DFT (PBE) predicts that In$_{Cd}$ in CdZnO$_2$ (Pmm2) ((100) biaxial strain ε$_∥$ = +1% (ordered-cell indexing), 10% In) has a unit cell dimension a of 3.376 Å, a cell length b of 3.458 Å, a c of 5.018 Å, a mean distance between the dopant and its 4 nearest neighbours of 2.115 Å and a per-atom volume change ΔV/V$_0$ of 0.235 %. DFT (PBE) gives MgZn$_2$Te$_3$ (Pmm2) a unit cell dimension a of 4.438 Å, a cell length b of 13.35 Å and a c of 6.305 Å. DFT (PBEsol) gives In$_{Ga}$ in ThGa$_2$ (I4$_1$/amd) (12.5% In-doped, under +1.6% (001) epitaxial strain) a unit cell dimension a of 4.278 Å, a c of 14.71 Å, a mean distance between the dopant and its 3 nearest neighbours of 2.550 Å and a per-atom volume change ΔV/V$_0$ of 1.871 %. DFT (PBEsol) predicts that C$_{N}$ (site 4 of 4) in Ge$_2$SiN$_4$ (R3m) (x_C = 6.25%) has a unit cell dimension a of 5.709 Å, a c of 14.12 Å, a mean distance between the dopant and its 4 nearest neighbours of 1.959 Å and a per-atom volume change ΔV/V$_0$ of 0.976 %. DFT (PBEsol) gives P$_{N}$ in delta-TiN (1 out of 16) a unit cell dimension a of 4.258 Å, a mean distance between the dopant and its 6 nearest neighbours of 2.278 Å and a per-atom volume change ΔV/V$_0$ of 3.886 %. DFT (PBE) gives Zr$_2$CrB$_2$ (P4/mbm) (remark: not the ground state) a unit cell dimension a of 6.208 Å and a c of 3.409 Å. DFT (PBE) predicts that ScMnAu$_4$ (C2/m) has a unit cell dimension a of 9.420 Å, a cell length b of 3.588 Å, a c of 6.779 Å, a mass density of 13.79 g/cm^3, a nearest-neighbor distance averaged over all atoms of 2.822 Å and an interaxial angle β in the conventional cell of 111.0 deg. PBE+D3(BJ) gives ordered AlTe0.25Se0.25S0.5 (P3m1) a unit cell dimension a of 3.728 Å and a c of 16.17 Å. r2SCAN meta-GGA predicts that HfTiN$_2$ (Pmmn) has a unit cell dimension a of 3.115 Å, a cell length b of 4.395 Å, a c of 6.206 Å, a mass density of 9.941 g/cm^3, a nearest-neighbor distance averaged over all atoms of 2.162 Å and a minimum distance between any two atoms of 2.137 Å. DFT (PBE) predicts that InGaBi2 (R-3m) has a unit cell dimension a of 4.270 Å and a c of 22.22 Å. DFT (PBEsol) predicts that GaAlP$_2$ (Cm) has a unit cell dimension a of 12.79 Å, a cell length b of 3.858 Å, a c of 10.90 Å, a mass density of 3.247 g/cm^3, a nearest-neighbor distance averaged over all atoms of 2.359 Å and an interaxial angle β in the conventional cell of 115.2 deg. DFT (PBE) predicts that Al$_{Si}$ in Ge$_3$Si$_3$N$_8$ (P$\bar{6}$) (1 out of 6) has a unit cell dimension a of 7.943 Å, a c of 3.029 Å, a mean distance between the dopant and its 4 nearest neighbours of 1.852 Å and a per-atom volume change ΔV/V$_0$ of 1.810 %. DFT (PBE) gives Ta$_{Mo}$ in ReMoO$_6$ (P4mm) (1 out of 4) a unit cell dimension a of 5.345 Å, a c of 3.924 Å, a mean distance between the dopant and its 6 nearest neighbours of 1.991 Å and a per-atom volume change ΔV/V$_0$ of 1.767 %. DFT (PBE) gives Zn$_{Cu}$ in RbCuHfN$_2$ (P$\bar{4}$m2) (1 out of 6) a unit cell dimension a of 3.803 Å, a c of 6.666 Å, a mean distance between the dopant and its 4 nearest neighbours of 2.099 Å and a per-atom volume change ΔV/V$_0$ of 2.351 %. DFT-LDA gives TiNiSi2 (P4/mmm) a unit cell dimension a of 3.749 Å and a c of 3.465 Å. DFT (PBE) predicts that barite-type BaSeO$_4$ has a unit cell dimension a of 9.161 Å, a cell length b of 5.815 Å, a c of 7.496 Å, a mass density of 4.662 g/cm^3, a nearest-neighbor distance averaged over all atoms of 1.842 Å and a minimum distance between any two atoms of 1.656 Å. When it is measured, a = 8.993, b = 5.675, c = 7.349 Å (293 K, diffraction, on the paper's own axes). DFT (PBEsol) gives SnCdTe2 (R-3m) a unit cell dimension a of 4.365 Å, a c of 21.05 Å, a mass density of 6.976 g/cm^3, a nearest-neighbor distance averaged over all atoms of 3.046 Å and a minimum distance between any two atoms of 3.022 Å. r2SCAN meta-GGA predicts that Sb$_{Nb}$ in Hf$_2$Ti$_2$NbN$_5$ (R3m) (1 out of 4) has a unit cell dimension a of 3.130 Å, a c of 38.37 Å, a mean distance between the dopant and its 6 nearest neighbours of 2.298 Å and a per-atom volume change ΔV/V$_0$ of 2.074 %. r2SCAN+D3(BJ) gives Fe$_{Mo}$ (next to 5 S and 1 Se) in WMo$_3$S$_5$Se$_3$ (Pm) (1 out of 6) a unit cell dimension a of 5.562 Å, a cell length b of 3.232 Å, a c of 12.60 Å, a mean distance between the dopant and its 6 nearest neighbours of 2.377 Å and a per-atom volume change ΔV/V$_0$ of -0.273 %. DFT (PBE) gives D1a WNi$_4$ a unit cell dimension a of 5.745 Å, a c of 3.555 Å, a mass density of 11.85 g/cm^3, a nearest-neighbor distance averaged over all atoms of 2.539 Å and a minimum distance between any two atoms of 2.538 Å. In experiments on it, a = 5.73, c = 3.533 Å (β, D1a MoNi4-type). rVV10 predicts that SnCuO2 (P4mm) has a unit cell dimension a of 3.865 Å, a c of 4.325 Å, a mass density of 5.506 g/cm^3, a nearest-neighbor distance averaged over all atoms of 2.046 Å and a mean interlayer d-spacing of 4.325 Å. r2SCAN meta-GGA gives SiSn (Pmma) a unit cell dimension a of 4.182 Å, a cell length b of 4.256 Å, a c of 6.054 Å, a mass density of 4.524 g/cm^3, a nearest-neighbor distance averaged over all atoms of 2.521 Å and a minimum interatomic distance excluding H atoms of 2.441 Å. DFT (PBEsol) predicts that TiCrN$_2$ (P4/mmm) has a unit cell dimension a of 2.940 Å, a c of 4.132 Å, a mass density of 5.944 g/cm^3, a nearest-neighbor distance averaged over all atoms of 2.066 Å and a minimum distance between any two atoms of 2.066 Å. DFT (PBE) gives a (110) film of InAs (about 13 Å thick) a unit cell dimension a of 4.374 Å, a cell length b of 6.186 Å, a nearest-neighbor distance averaged over all atoms of 2.661 Å and a vertical distance between the top and bottom atoms of 11.47 Å.